DFT results

Calculations on cadmium mercury zinc sulfide (Cd2HgZnS4) [Amm2] with Stillinger-Weber (force field) (remark: without LO-TO splitting) yield a highest phonon wavenumber at q = 0 (without LO–TO splitting) of 422 cm-1.

Calculations on intermetallic HfIr2Ga [I4/mmm] ((001) biaxial strain, ε_∥ = -2.4%, ε_⊥ = 0) with r2SCAN (remark: without LO-TO splitting) yield a highest phonon wavenumber at q = 0 (without LO–TO splitting) of 219 cm-1.

With PET-MAD-S 1.6 (machine-learned potential), we obtain for In2GaNAs2 [I-4m2] (remark: without LO-TO splitting) a highest phonon wavenumber at q = 0 (without LO–TO splitting) of 422 cm-1.

Calculations on hafnium gallium antimonide (Hf2GaSb3) [P-4m2] with HISS (remark: without LO-TO splitting) yield a highest phonon wavenumber at q = 0 (without LO–TO splitting) of 201 cm-1.

Calculations on RbCdClBr2 [P2_1/m] with PBEsol (remark: without LO-TO splitting) yield a highest phonon wavenumber at q = 0 (without LO–TO splitting) of 252 cm-1.

With GFN1-xTB (tight binding), we obtain for Nb6W [C2/m] (remark: without LO-TO splitting) a highest phonon wavenumber at q = 0 (without LO–TO splitting) of 190 cm-1.

With PET-OMat-S (machine-learned potential), we obtain for Ga5PAs2Sb2 [Imm2] (remark: without LO-TO splitting) a highest phonon wavenumber at q = 0 (without LO–TO splitting) of 314 cm-1.

Calculations on Rb2Ag2SeTe [P-6m2] (-3% biaxial strain in the (10-10) plane) with PET-MAD-S 1.6 (machine-learned potential) (remark: without LO-TO splitting) yield a highest phonon wavenumber at q = 0 (without LO–TO splitting) of 165 cm-1.

Calculations on Al3PAsSb [C222_1] with r2SCAN (remark: without LO-TO splitting) yield a highest phonon wavenumber at q = 0 (without LO–TO splitting) of 420 cm-1.

Calculations on Zn2Ga3AlO8 [R-3m] (+1.5% biaxial strain in the (0001) plane) with PBEsol (remark: without LO-TO splitting) yield a highest phonon wavenumber at q = 0 (without LO–TO splitting) of 678 cm-1.

Calculations on In4NAs3 [Pmm2] with PET-OMat-S (machine-learned potential) (remark: without LO-TO splitting) yield a highest phonon wavenumber at q = 0 (without LO–TO splitting) of 448 cm-1.

With r2SCAN, we obtain for strontium bismuth scandium oxide (SrBi2Sc2O7) [R32] (remark: without LO-TO splitting) a highest phonon wavenumber at q = 0 (without LO–TO splitting) of 780 cm-1.

Calculations on delafossite PdCoO2 ((10-10)-plane biaxial strain: +0.8%) with PET-OMat-S (machine-learned potential) (remark: without LO-TO splitting) yield a highest phonon wavenumber at q = 0 (without LO–TO splitting) of 667 cm-1. Experimentally, unstrained PdCoO2 (delafossite, R-3m) has a highest zone-centre phonon of 730 cm⁻¹ (single crystal).

Calculations on Tl2HfCl2Br4 [C2/m] with PBEsol (remark: without LO-TO splitting) yield a highest phonon wavenumber at q = 0 (without LO–TO splitting) of 296 cm-1.

With LDA, we obtain for Ga3InAsSb2P [Pm] (remark: without LO-TO splitting) a highest phonon wavenumber at q = 0 (without LO–TO splitting) of 348 cm-1.

Calculations on intermetallic Ta3Ru4Cu [Pmmm] with PBEsol (remark: without LO-TO splitting) yield a highest phonon wavenumber at q = 0 (without LO–TO splitting) of 236 cm-1.

With PET-MAD-S 1.6 (machine-learned potential), we obtain for ordered SrS0.25Se0.75 [R-3m] (remark: without LO-TO splitting) a highest phonon wavenumber at q = 0 (without LO–TO splitting) of 251 cm-1.

Calculations on B2S3 (boron sulfide) [Cmc2_1] with r2SCAN+D3(BJ) (remark: without LO-TO splitting) yield a highest phonon wavenumber at q = 0 (without LO–TO splitting) of 726 cm-1.

With HISS, we obtain for SrSb2HfO6 [R3] (remark: doubtful; without LO-TO splitting) a highest phonon wavenumber at q = 0 (without LO–TO splitting) of 766 cm-1.

Calculations on LiCaBN2 [I-4m2] with PET-OMAD-S (machine-learned potential) (remark: without LO-TO splitting) yield a highest phonon wavenumber at q = 0 (without LO–TO splitting) of 1662 cm-1.

Calculations on Ti2ZnGe [P4/mmm] with LDA (remark: without LO-TO splitting) yield a highest phonon wavenumber at q = 0 (without LO–TO splitting) of 337 cm-1.

With r2SCAN, we obtain for PbGeTe4 [I422] ((001) biaxial strain, ε_∥ = +1%, ε_⊥ = 0) (remark: without LO-TO splitting) a highest phonon wavenumber at q = 0 (without LO–TO splitting) of 174 cm-1.

With PET-OMat-S (machine-learned potential), we obtain for barium tin vanadium oxide (BaSnV2O8) [P-3m1] (remark: without LO-TO splitting) a highest phonon wavenumber at q = 0 (without LO–TO splitting) of 936 cm-1.

With PBEsol, we obtain for intermetallic Eu2Ag2Al [Immm] (remark: without LO-TO splitting) a highest phonon wavenumber at q = 0 (without LO–TO splitting) of 257 cm-1.